Calculations on orthorhombic TiZnSi in Cmcm, orthorhombic with r2SCAN+SOC yield a V/N of 15 Å^3/atom.
Calculations on rhombohedral Li<sub>2</sub>LuO<sub>6</sub>Cl in R-3, rhombohedral (at 8 GPa) with vdW-DF2 yield a V/N of 10 Å^3/atom.
Calculations on trigonal Al<sub>5</sub>InAs<sub>6</sub> in P-31m, trigonal with HSE03 yield a V/N of 19 Å^3/atom.
With r2SCAN+D4, we obtain for monoclinic AsSe<sub>2</sub> in C2/m, monoclinic a V/N of 26 Å^3/atom.
Calculations on orthorhombic Lu<sub>2</sub>PtAl in Amm2, orthorhombic with BEEF-vdW yield a V/N of 23 Å^3/atom.
Calculations on ZrSi2 in Cmcm with MACE-MPA-0 (machine-learned potential) yield a V/N of 17 Å^3/atom. Experiment gives it a volume of 16.79 Å³/atom (diffraction).
Calculations on hexagonal close-packed Ti (+1% uniaxial strain along [11-20]) with AM05 yield a V/N of 17 Å^3/atom. As measured, unstrained Ti (P63/mmc) has a volume of 17.66 Å³/atom (diffraction).
With r2SCAN+rVV10, we obtain for monoclinic WF<sub>3</sub> in C2/m, monoclinic (+1.6% biaxial strain in the (001) plane) a V/N of 12 Å^3/atom.
With rigid-ion Morse (force field), we obtain for calcium titanate-type MgAl<sub>2</sub>O<sub>4</sub> a V/N of 9 Å^3/atom. As measured, MgAl2O4 (Fd-3m) has a volume of 9.42 Å³/atom (diffraction).
Calculations on cubic HfFeIrZn in F-43m, cubic with DFT (PBEsol) yield a V/N of 14 Å^3/atom.
Calculations on monoclinic LiBeN in P2<sub>1</sub>/c, monoclinic with PET-OMat-S (machine-learned potential) yield a V/N of 9 Å^3/atom. In the lab, LiBeN (P21/c) shows a volume of 8.58 Å³/atom (diffraction).
With DFT (r2SCAN), we obtain for trigonal Hf<sub>3</sub>TiBi<sub>2</sub>P<sub>2</sub> in P3m1, trigonal a V/N of 21 Å^3/atom.
Calculations on NbS2 in R-3m (at 1.5 GPa) with DFT (LDA) yield a V/N of 18 Å^3/atom.
Calculations on 2H delafossite CuAlO<sub>2</sub> with DFT (PBEsol) yield a V/N of 10 Å^3/atom. Measurements on it find a volume of 9.99 Å³/atom (diffraction).
Calculations on monoclinic Na<sub>2</sub>AcYS<sub>4</sub> in P2/m, monoclinic (at 1.5 GPa) with DFT (r2SCAN) yield a V/N of 24 Å^3/atom.
With EAM (force field), we obtain for monoclinic TiW<sub>3</sub> in C2/m, monoclinic a V/N of 16 Å^3/atom.
With DFT (LDA), we obtain for tetragonal NaLiSe in P4/nmm, tetragonal a V/N of 19 Å^3/atom.
Calculations on rhombohedral Ga<sub>3</sub>AlAs<sub>2</sub>Sb<sub>2</sub> in R3m, rhombohedral (-1% uniaxial strain along [1-100]) with MACE-MPA-0 (machine-learned potential) yield a V/N of 27 Å^3/atom.
With PET-OMat-S (machine-learned potential), we obtain for tetragonal MgHf<sub>2</sub>Au<sub>3</sub> in P4/mmm, tetragonal (at 5 GPa) a V/N of 18 Å^3/atom.
With hybrid DFT (HSE06), we obtain for orthorhombic Si<sub>2</sub>CGe in Pmm2, orthorhombic (-0.75% uniaxial strain along [010]) a V/N of 15 Å^3/atom.
Calculations on CdAl2 in Fm-3m with HSE12+SOC yield a V/N of 21 Å^3/atom.
Calculations on tetragonal SrZn<sub>2</sub>Al<sub>2</sub> in I4/mmm, tetragonal with r2SCAN+rVV10 yield a V/N of 20 Å^3/atom.
With DFT (PBEsol), we obtain for rhombohedral SnSi<sub>7</sub> in R3m, rhombohedral a V/N of 22 Å^3/atom.
With r2SCAN+D3(BJ), we obtain for orthorhombic CaSnO<sub>3</sub> in Pnma, orthorhombic a V/N of 12 Å^3/atom. Experiment gives CaSnO3 (Pnma) a volume of 12.42 Å³/atom (diffraction).
With SCAN+rVV10, we obtain for tetragonal Rb<sub>2</sub>SeCl<sub>4</sub>IBr in I4mm, tetragonal (+2.4% biaxial strain in the (110) plane) a V/N of 31 Å^3/atom.
Calculations on orthorhombic LaGeN<sub>2</sub>F in Cmcm, orthorhombic (-2.4% uniaxial strain along [100]) with DFT (r2SCAN) yield a V/N of 16 Å^3/atom.
Calculations on orthorhombic KLu<sub>2</sub>F<sub>7</sub> in Cmmm, orthorhombic with MS-PBEl yield a V/N of 17 Å^3/atom.
Calculations on tetragonal Zn<sub>2</sub>SSe in P-4m2, tetragonal (+0.8% biaxial strain in the (001) plane) with DFT (PBEsol) yield a V/N of 21 Å^3/atom.
Calculations on orthorhombic TiAlMoNi in Cmm2, orthorhombic with DFT (r2SCAN) yield a V/N of 14 Å^3/atom.
Calculations on AlNbO4 in P2/c (+1% biaxial strain in the (100) plane) with DFT (PBEsol) yield a V/N of 10 Å^3/atom.
With hybrid DFT (HSE06), we obtain for tetragonal HgZnTe<sub>2</sub> in I-42d, tetragonal (at 1.5 GPa) a V/N of 31 Å^3/atom.
Calculations on tetragonal Cu<sub>3</sub>Te<sub>2</sub> in P4mm, tetragonal with SCAN yield a V/N of 19 Å^3/atom.